Computed values

We ran HSE06 on orthorhombic Rb2AlH2F3 [Cmmm, No. 65] and found that its theoretical E_gap is 5.75 eV.

We ran r2SCAN+rVV10 on monoclinic NaAsS2 [P2_1/c, No. 14] and found that its theoretical E_gap is 1.53 eV. Experiment gives NaAsS2 (P21/c) a band gap of 2.23 eV.

We ran HSE06 on monoclinic Zn2TeS [Cm, No. 8] and found that its theoretical E_gap is 2.11 eV. In the lab, ZnS0.5Te0.5 (alloy) shows a band gap of 2.36 eV.

When tetragonal AgZn2InS4 [I-42m, No. 121] is calculated with an optimally tuned hybrid with spin-orbit coupling, the theoretical E_gap is 2.59 eV. Experimentally, Ag0.5In0.5ZnS2 (alloy) has an optical gap of 1.95 eV (solid solution of ZnS and AgInS2).

We ran vdW-DF3-opt2 on orthorhombic GeSe and found that its theoretical E_gap is 0.59 eV. Experimentally, it has a band gap of 1.0 eV (single crystal, optical absorption).

When monoclinic Al2Si2O7 [C2/m, No. 12] is calculated with HSE06, the theoretical E_gap is 7.35 eV.

When orthorhombic NdScTe3 [Pnma, No. 62] is calculated with HSE06 (remark: 4f levels left out), the theoretical E_gap is 0.27 eV.

We ran DD-RSH-CAM with spin-orbit coupling on perovskite SrSnO3 [Pnma, No. 62] and found that its theoretical E_gap is 4.85 eV. Measurements on SrSnO3 (Pnma) find a band gap of 4.16 eV.

When orthorhombic BiMoO4 [Pna2_1, No. 33] is calculated with HSE06, the theoretical E_gap is 0.32 eV.

When ilmenite-type KSbO3 is calculated with HSE06, the theoretical E_gap is 4.40 eV.

When rhombohedral CdInAsS [R3m, No. 160] is calculated with r2SCANh, the theoretical E_gap is 1.00 eV.

When tetragonal GaAlSb2 [P-4m2, No. 115] is calculated with HSEsol, the theoretical E_gap is 1.06 eV.